Simulation summary

Within GGA-PBEsol, zinc-blende ZnSe in F-43m (remark: without LO-TO splitting) is found to have a highest Γ-point phonon frequency of 210 1/cm. Measurements on ZnSe (F-43m) find a highest zone-centre phonon of 205 cm⁻¹ (zinc blende, powder, 300 K, Raman scattering).